Calculated properties

## LiTlPuCl6 (P-31c)
r²SCAN+U results
volume: 31 Å³ per atom

## RhFe3Sc2 (P6_3/mmc)
r2SCAN results
volume: 15 Å³ per atom

## InCrZrS3 (Cmcm)
r2SCAN results
volume: 21 Å³ per atom

## HgK2Br2Cl2 (Pbam)
r²SCAN+rVV10 results
volume: 30 Å³ per atom

## Ir3Si (I4/mcm)
r2SCAN results
volume: 14 Å³ per atom

## Ta3MoCo2 (Fmm2)
r2SCAN results
volume: 15 Å³ per atom

## Al4Au8Sr (I4/mmm)
r2SCAN results
volume: 18 Å³ per atom

## Cu2P3O9 (C2/m)
r²SCAN+U results
volume: 12 Å³ per atom

## InPt4Pr (F-43m)
r2SCAN results
volume: 19 Å³ per atom

## Tl4TeSe5 (I4/m)
r²SCAN+rVV10 results
volume: 27 Å³ per atom

## Ga3FeHf2 (P6_3/mmc)
r2SCAN results
volume: 16 Å³ per atom

## Al4Ag6Ba (P-6m2)
r2SCAN results
volume: 20 Å³ per atom

## MnNiRb2Cl6 (R-3m)
r²SCAN+U+rVV10 results
volume: 25 Å³ per atom

## Sr2SbO2Te2 (C2/m)
r²SCAN+rVV10 results
volume: 25 Å³ per atom

## Hf2BC (Cmcm)
r2SCAN results
volume: 13 Å³ per atom

## Ti6CuN4 (Cmcm)
r2SCAN results
volume: 11 Å³ per atom

## As2O3 (P2_1)
r²SCAN+rVV10 results
volume: 16 Å³ per atom
observed: As2O3 (P21/c): volume 16.25 Å³/atom (100 K, diffraction)

## monoclinic GeP
r²SCAN+rVV10 results
volume: 21 Å³ per atom
observed: volume 20.75 Å³/atom (90 K, diffraction)

## C22H40N6NiO2 (P-1)
r²SCAN+rVV10 results
volume: 8 Å³ per atom

## HgTlIF2 (P2_1/m)
r²SCAN+rVV10 results
volume: 24 Å³ per atom

## VBa2F8 (C2/m)
r²SCAN+U results
volume: 15 Å³ per atom

## RbRhP2O8 (C2/m)
r2SCAN results
volume: 14 Å³ per atom

## AuGeSe (Pca21)
r2SCAN results
volume: 21 Å³ per atom

## SnTlF7 (P2_1/c)
r2SCAN results
volume: 14 Å³ per atom